{"formula": "AuK3Po2", "sg": "R-3c", "xc": "r2SCAN+rVV10", "volume [A^3/atom]": 42.5}
{"formula": "AlLiS4Sn", "sg": "I-4", "xc": "r2SCAN", "volume [A^3/atom]": 23.4}
{"formula": "Li2BaS2", "sg": "I4/mmm", "xc": "r2SCAN+rVV10", "volume [A^3/atom]": 20.0}
{"formula": "AsCsF7Sb", "sg": "P1", "xc": "r2SCAN", "volume [A^3/atom]": 18.6}
{"formula": "BeF3H4N", "sg": "P21/c", "xc": "r2SCAN+D3", "volume [A^3/atom]": 8.1, "experiment": "BeF3H4N (Pc): volume = 9.49 Å³/atom (diffraction)"}
{"formula": "KLiO", "sg": "P63/mmc", "xc": "PBE", "volume [A^3/atom]": 14.3}
{"formula": "CaMnO3", "sg": "R-3c", "xc": "r2SCAN", "volume [A^3/atom]": 10.2}
{"formula": "Ag3F12Sc", "sg": "R-3", "xc": "r2SCAN+rVV10", "volume [A^3/atom]": 13.6}
{"formula": "C4Ti3W", "sg": "R-3m", "xc": "r2SCAN", "volume [A^3/atom]": 10.2}
{"formula": "O4RbRe", "sg": "I41/amd", "xc": "r2SCAN", "volume [A^3/atom]": 21.5}
{"formula": "Hf2S4Sc", "sg": "Amm2", "xc": "r2SCAN", "volume [A^3/atom]": 19.1}
{"formula": "AgBiPbSe3", "sg": "P3m1", "xc": "r2SCAN+rVV10", "volume [A^3/atom]": 26.0}